vdW-DF-cx run on RbSc(SeO3)2 (space group P63mc) finished: enthalpy of formation = -1.82 eV per atom
PBE0 run on alpha-V2O5 (space group Pmmn), on the r2SCAN+rVV10 structure finished: calculated minimum direct band gap = 4.40 eV [measured: smallest direct gap = 2.3 eV (powder, diffuse reflectance)]
MS2 run on orthorhombic GeS2 (space group Fdd2) (remark: it relaxed far from the starting structure) finished: length of lattice vector a = 10.901 Å, b lattice parameter = 22.671 Å, cell parameter along the c axis = 8.234 Å [measured: a = 11.66, b = 22.34, c = 6.86 Å (diffraction, on the paper's own axes)]
HSE06+D3 run on BiTaO4 (space group Pnna) finished: mean atomic volume = 13.4 Å³ per atom [measured: volume = 13.72 Å³/atom (diffraction)]